Simulation summary

| Formula | Space group | System | Method | Volume [Å³ per atom] | measured |
|---|---|---|---|---|---|
| Al2LuLaO6 | Pmn2_1 | - | r2SCAN+rVV10 | 10.4 | - |
| PbHgZr2N | P-3m1 | - | r²SCAN | 20.3 | - |
| ZnRbCsO2 | Ima2 | - | r²SCAN | 20.7 | - |
| BeNiThC | P4/nmm | - | r²SCAN | 14.2 | - |
| BiNiTb | F-43m | - | r²SCAN | 22.3 | - |
| Ga16Ni2Sc4H | I4mm | no spin | r²SCAN | 15.7 | - |
| AlInSb2O8 | C2/c | - | PBE0 | 10.9 | - |
| Al3Ga2Ge3Te4 | Pmn2_1 | - | r2SCAN+rVV10 | 27.8 | - |
| BaKP7 | P2_1/m | - | r2SCAN+rVV10 | 28.3 | - |
| Ti4B4H | Pmm2 | - | r²SCAN | 9.6 | - |
| IrRu | Pmma | - | r²SCAN | 13.8 | - |
| rhombohedral potassium iodate | R3m | - | r²SCAN | 17.8 | KIO3 (P1): volume = 17.78 Å³/atom (diffraction) |